{"formula": "Bi2GeO5", "sg": "Cmc21, No. 36", "measured": "volume = 14.46 Å³/atom (diffraction)", "xc": "HSE", "atomic volume [Å^3/atom]": 14.9}